{"formula": "InGaAl2O6", "sg": "R3", "xc": "GGA-PBEsol", "remark": "without LO-TO splitting", "highest zone-center phonon [cm⁻¹]": 678}
{"formula": "SrFeCO2", "sg": "P4/mmm, tetragonal", "xc": "SevenNet-l3i5 (machine-learned potential)", "remark": "without LO-TO splitting", "highest zone-center phonon [cm⁻¹]": 410}
{"formula": "LiPtCd2", "sg": "Fm-3m", "xc": "GGA-PBE", "remark": "without LO-TO splitting", "highest zone-center phonon [cm⁻¹]": 294}
{"formula": "ordered NiGe0.25Si0.75", "sg": "P21, monoclinic", "xc": "PET-OMat-S (machine-learned potential)", "remark": "doubtful: it relaxed to a cell whose proportions differ from the given one's by over 8%; without LO-TO splitting", "highest zone-center phonon [cm⁻¹]": 398}
{"formula": "AlBiO3", "sg": "R-3, rhombohedral", "xc": "r2SCAN+D4", "remark": "without LO-TO splitting", "highest zone-center phonon [cm⁻¹]": 746}
{"formula": "MgS", "sg": "P63mc, hexagonal", "case": "+1% biaxial strain in the (0001) plane", "xc": "GGA-PBEsol", "remark": "without LO-TO splitting", "highest zone-center phonon [cm⁻¹]": 409, "expt.": "unstrained MgS (Fm-3m): highest zone-centre phonon = 240 cm⁻¹ (infrared spectroscopy)"}
{"formula": "NbC", "sg": "P-6m2, hexagonal", "xc": "PET-MAD-S 1.6 (machine-learned potential)", "remark": "without LO-TO splitting", "highest zone-center phonon [cm⁻¹]": 446, "expt.": "NbC (Fm-3m): zone-centre TO phonon = 17 THz, or 567 cm⁻¹ (zone-centre optical mode, TO and LO not distinguished)"}
{"formula": "CoPtB2", "sg": "Amm2", "xc": "SevenNet-l3i5 (machine-learned potential)", "remark": "without LO-TO splitting", "highest zone-center phonon [cm⁻¹]": 683}